SiSe2 (silicon diselenide) (I-42d, No. 122), (110) slab, d_slab = 8.0 Å / PBE0@PBE / ionisation energy: 7.24 eV
Ga3AlN2P2 (P3m1), S substituting for N (next to 3 Al and 1 Ga), 1 in 8 / r2SCAN meta-GGA (remark: doubtful: it includes the strain energy of another functional's geometry) / substitutional energy: -0.36 eV
GaZnPS (R3m, No. 160), As substituting for S, 1 of 7 replaced / r2SCAN meta-GGA / substitutional energy: 2.46 eV
Mg6S4TeSe (P3, No. 143) / DFT (PBEsol) / heat of formation: -1.27 eV per atom
Sn2Al2FeMn (P-4m2, No. 115) / DFT (PBEsol) / mean atomic volume: 16.6 Å^3/atom
Al2ScYN4 (Cmmm, No. 65) / mBJ / direction-averaged hole mass mh (harmonic mean): 0.366 m_0
VTaO5 (Pnma, No. 62), Zr substituting for Ta, 1 of 4 replaced / DFT (PBEsol) (remark: doubtful) / M_tot per cell: 0.962 Bohr magnetons
In4TeSe2S (P3m1), neutral Se-on-Te antisite (site 2 of 2), 48-atom cell, from the pure elements / r2SCAN+D4 / formation enthalpy: -0.62 eV
Fe2Ta (Fd-3m, No. 227), Nb substituting for Ta, 1 of 8 replaced / MACE-MPA-0 (machine-learned potential) / substitutional energy: 0.19 eV
CuBa2O3 (Immm, No. 71), (100) slab, d_slab = 7.6 Å / DFT (PBEsol) / surface energy per unit area: 1.01 J/m^2
Ti3SnO8 (R-3) / HSE06 hybrid DFT / calculated energy gap: 3.13 eV
ZnMgO2 (Cm, No. 8), (010) slab, d_slab = 5.0 Å / DFT-LDA / calculated energy gap: 1.95 eV [measured: ZnMgO2 (alloy, P63mc): band gap = 4.5 eV (film)]